Simulation summary

Cu3Au-type Ni3Pt, at a pressure of 8 GPa
functional: DFT-LDA
lowest optical phonon frequency at Γ (imaginary shown as negative): 172.4 cm⁻¹

In3As2Sb (Imm2)
functional: PET-OMAD-S (machine-learned potential)
average volume per atom: 30.2 Å³/atom

ordered Sn0.5Ge0.5S2 (P2/m)
functional: PBE0@PBE
calculated E_gap: 2.22 eV

beta-BiAgSe2
functional: DFT (PBEsol)
density ρ: 8.294 g/cm^3
⟨d_NN⟩: 2.843 Å
a-axis length: 4.134 Å
c-axis length: 19.27 Å
minimum distance from Bi to any other atom: 2.950 Å
experiment: a = 4.165, c = 19.793 Å (diffraction); BiAgSe2 (room-temperature phase, hexagonal, P-3m1): density 7.94 g/cm³ (298 K, X-ray)

M'-type TaYO4
functional: mBJ
calculated E_gap: 5.22 eV
experiment: optical gap 5.1 eV (at an unstated temperature, from absorption and luminescence, on a powder)

ZnCd2SeTe2 (Imm2)
functional: WC
harmonic average of the effective mass of holes over crystal directions: 0.146 m_0

WSiC2 (I-42d), biaxially strained by +2% in the (001) plane
functional: r2SCAN meta-GGA
calculated E_gap: 0.00 eV

ordered Ta0.5Nb0.5C (Pm), constrained to the TaNbN2 lattice
functional: r2SCAN meta-GGA
electronic DOS in a window of about ±0.4 eV centered on the Fermi energy: 0.442 states/eV per atom

Ni3FeB4 (Cm)
functional: r2SCAN meta-GGA
total magnetic moment per atom: 0.17 μB per atom

ZnIn2SiO6 (P-6m2)
functional: DFT (PBEsol)
remark: doubtful: it includes the strain energy of another functional's geometry
formation energy from the elements: -1.76 eV/atom

InGa2As2Sb (Cm)
functional: DFT (PBE)
⟨d⟩ from the In site to its 4 NNs: 2.718 Å

Si3Ge2Sn (Imm2), +1% biaxial strain in the (001) plane
functional: GFN1-xTB (tight binding)
average volume per atom: 24.4 Å³/atom

RbKTiCl6 (F-43m), +1% uniaxial strain along [001], other dimensions held
functional: DFT (PBEsol)
E(ε) − E(0): 0.006 meV per atom
uniaxial stress (tension positive): 0.210 GPa

B1 SiC, biaxially strained by +1% in the (001) plane
functional: DFT (PBEsol)
average volume per atom: 8.3 Å³/atom
experiment: unstrained SiC (24-layer polytype, R3m): volume 10.37 Å³/atom (diffraction)

WCrO6 (Pmm2)
functional: PET-MAD-S 1.6 (machine-learned potential)
remark: doubtful: it relaxed to a cell whose proportions differ from the given one's by over 8%; without LO-TO splitting
highest Γ-point phonon frequency: 1022 cm⁻¹

Heusler Zn2CuAu
functional: PET-MAD-S 1.6 (machine-learned potential)
average volume per atom: 14.1 Å³/atom
experiment: volume 14.26 Å³/atom (diffraction)